DFT results

RhCuBr6 [No. 12] by r2SCAN+rVV10 => atomic volume 25.7 Å^3/atom
Fr2CoMnS4 [Fddd] by r2SCAN+rVV10 => atomic volume 29.4 Å^3/atom
ScGe3 [No. 63] by DFT (r2SCAN) => atomic volume 18.5 Å^3/atom
Au5MnY3 [No. 148] by DFT (r2SCAN) => atomic volume 21.1 Å^3/atom [experimental value: volume = 20.97 Å³/atom (293 K, diffraction)]